Calculated properties

Compound & Symmetry & Case & Functional & Remark & Result & experiment \\
\hline
HfSe3 & P21/m & -1% uniaxial strain along [100] & rev-vdW-DF2 & - & electronic density of states near the Fermi level (within about 0.2 eV) 0.137 states/eV per atom; E$_{strain}$ 0.882 meV per atom; longitudinal stress in uniaxial tension (+) or compression (−) -1.082 GPa & - \\
Cd$_{5}$HgSSe$_{5}$ & P3m1 & - & HLE17 & - & hole effective mass (harmonic mean over directions) 0.352 mₑ & - \\
BaMgZn$_{2}$ & R3m & +1% uniaxial strain along [0001] & r²SCAN+SOC & - & volume per atom 27.7 Å³ per atom & - \\
TiClI$_{3}$ & P6$_{3}$mc & - & vdW-DF & - & calculated band-gap energy 1.70 eV & - \\
CsScS$_{2}$ & P6$_{3}$/mmc & at 1.5 GPa & r²SCAN+SOC & - & hole effective mass (harmonic mean over directions) 0.668 mₑ & - \\
La$_{2}$Pd$_{2}$Cu & C2/m & - & r²SCAN+SOC & - & electronic density of states near the Fermi level (within about 0.2 eV) 0.641 states/eV per atom & - \\
CsLiO$_{8}$BrCl & R3m & - & evGW0@r²SCAN & - & calculated minimum vertical band gap 7.506 eV; median of the optical transition energies 16.27 eV & - \\
spinel CdAl2O4 & Fd-3m & at 4 GPa & WC & - & volume per atom 10.4 Å³ per atom & - \\
Sb$_{4}$TeSe$_{3}$Cl$_{4}$ & P3m1 & - & DFT-LDA & - & volume per atom 27.0 Å³ per atom & - \\
cubic barium titanate & - & at 12 GPa & B3LYP & - & calculated minimum vertical band gap 3.712 eV & BaTiO3 (Pm-3m) at ambient pressure: band gap = 3.41 eV (thermal gap from high-temperature equilibrium conductivity (above 600 C), conductivity minimum vs PO2) \\
chalcopyrite zinc germanium phosphide & - & -1.5% biaxial strain in the (110) plane, other dimensions held & TASK & - & calculated minimum vertical band gap 1.967 eV & unstrained ZnGeP2 (chalcopyrite, I-42d): smallest direct gap = 2.37 eV (300 K, A transition, pseudodirect material) \\
TiSn$_{4}$S$_{10}$ & P$\bar{3}$m1 & - & r²SCAN+rVV10 & - & hole effective mass (harmonic mean over directions) 1.445 mₑ & - \\
LaPtSbO$_{6}$ & P312 & -1.6% biaxial strain in the (10-10) plane & mTASK & - & calculated band-gap energy 3.30 eV & - \\
GeAt$_{2}$ & P6$_{3}$mc & - & MS2 & - & average electron effective mass 0.17 mₑ & - \\
Co$_{3}$Pt$_{2}$Ni & P3m1 & on the lattice of Ru3Pt2Ni & HSE06 hybrid DFT & - & calculated band-gap energy 0.00 eV & - \\
Ni$_{3}$Tl$_{2}$SeS & R3m & - & DFT-LDA & - & electronic density of states near the Fermi level (within about 0.2 eV) 0.662 states/eV per atom & - \\
CdHgZn$_{2}$S$_{4}$ & Pm & - & CAM-B3LYP & - & calculated band-gap energy 4.71 eV & - \\
Cs4Ge2Cl4IBr3 & Amm2 & - & DD-RSH-CAM & doubtful & Im(ñ) at 193 nm 0.785 & - \\
L21 TiRu$_{2}$Ga & - & - & r2SCAN meta-GGA & - & volume per atom 14.0 Å³ per atom & - \\
LiRhCo$_{2}$C & P4/mmm & - & DFT (PBEsol) & - & formation energy 0.00 eV/atom & - \\
SnGe$_{6}$Se$_{3}$Te$_{4}$ & R3m & - & rev-vdW-DF2 & doubtful: the gap is so narrow that the bands may be inverted & hole effective mass (harmonic mean over directions) 0.666 mₑ & - \\
Ta$_{2}$SnSe$_{4}$ & Imm2 & +3.6% biaxial strain in the (100) plane, other dimensions held & r2SCAN meta-GGA & - & average nearest-neighbor distance ⟨d$_{NN}$⟩ 2.648 Å; minimum first-shell distance around Sn 2.900 Å; longest Sn–neighbour distance in the first coordination sphere 3.495 Å & - \\
TiZrO4 & C2/m & +3% uniaxial strain along [001] & RS-DDH & - & calculated band-gap energy 5.00 eV & unstrained TiZrO4 (alloy, Pbcn): band gap = 3.65 eV (diffuse reflectance at room temperature) \\
cubic Mn$_{3}$Ga & Fm$\bar{3}$m & - & r2SCAN meta-GGA & doubtful & volume per atom 14.6 Å³ per atom & - \\
La2RhPdB2N2 & P-4m2 & - & BLYP & - & electronic density of states near the Fermi level (within about 0.2 eV) 0.331 states/eV per atom & - \\
ScAu$_{2}$Zn & Fm$\bar{3}$m & - & PET-MAD-S 1.6 (machine-learned potential) & - & G$_{VRH}$ 24.20 GPa; VRH Young's modulus 67.46 GPa; stiffness matrix element C11 121.7 GPa; stiffness matrix element C12 98.48 GPa; stiffness matrix element C44 39.40 GPa; ν$_{H}$ 0.394 & - \\
MnFe8Co3Pd4 & P4mm & - & r2SCAN meta-GGA & - & volume per atom 12.8 Å³ per atom & - \\
Sr$_{2}$Ir & Fm$\bar{3}$m & - & r²SCAN+D3(BJ)-ATM & - & formation energy -0.12 eV/atom & - \\
Fe$_{2}$Co$_{2}$Cu$_{5}$Au$_{3}$ & Cm & - & EAM (force field) & - & G$_{VRH}$ 32.32 GPa; VRH Young's modulus 89.10 GPa; ν$_{H}$ 0.378; longitudinal wave speed c$_{L}$ in a polycrystal 3.690 km/s; isotropic aggregate V$_{S}$ 1.633 km/s; θ$_{D}$ from the mean sound velocity 233.4 K & - \\
Ag3InP2O8 & C2/m & +3% biaxial strain in the (001) plane, other dimensions held & HSE06 hybrid DFT & - & calculated minimum vertical band gap 3.196 eV; hole effective mass (harmonic mean over directions) 2.472 mₑ; E$_{strain}$ 13.48 meV per atom; avg. in-plane stress (+ = tension) 5.675 GPa & - \\
Mn$_{2}$Ir & C2/m & at 3 GPa & r2SCAN meta-GGA & - & electronic density of states near the Fermi level (within about 0.2 eV) 0.950 states/eV per atom & - \\
Ca2AuZn2Sb3 & P63/mmc & at 0.5 GPa & CHGNet 0.3.0 (machine-learned potential) & doubtful: it relaxed to a cell whose proportions differ from the given one's by over 8% & volume per atom 25.4 Å³ per atom & - \\